| Compound | Space group | Case | Theory | Result | experiment |
|---|---|---|---|---|---|
| monoclinic GeSi₂ | C2/c | - | GLLB-SC | calculated electronic band gap 0.7 eV | - |
| quartz (SiO₂) | P3₁21 | (0001) surface plane, 9.1 Å thick | revTPSS | calculated electronic band gap 4.0 eV | bulk SiO2 (P3121): band gap = 8.6 eV (XPS valence edge plus core-level electron energy loss onset) |
| AuBr | P42/ncm | sheet, 3 layers | HSE06@PBE | calculated direct band gap 2.538 eV | - |
| monoclinic In₄GaAlN₆ | Cm | (010) surface plane, 15.3 Å thick | PBE0@PBE | calculated electronic band gap 2.3 eV | - |
| orthorhombic BaZn₂ | Imma | Ca(Ba) center, sublattice concentration 1/8 | PBE | unit cell dimension a 5.000 Å; unit cell dimension b 8.074 Å; lattice constant c 7.808 Å; mean dopant-site bond length (CN = 18) 3.706 Å; lattice volume change on a per-atom basis -8.639 % | - |
| AuCdSn2 | - | (10-10) film, about 12 Å thick (on the ordered crystal's own axes) | PBEsol | mean density of states in a window of roughly ±0.2 eV centred on E_F 0.386 states/eV per atom | - |
| CuPt-ordered Ga₀.₅Al₀.₅As | - | (112̄0) surface plane, 10.2 Å thick | PET-OMAD-S+D3(BJ) (machine-learned potential) | E_surf 1.0 J m-2 | - |
| trigonal Cd₂AsCl | P3m1 | (112̄0) surface plane, 9.0 Å thick | MACE-MPA-0 (machine-learned potential) | E_surf 0.0 J m-2 | - |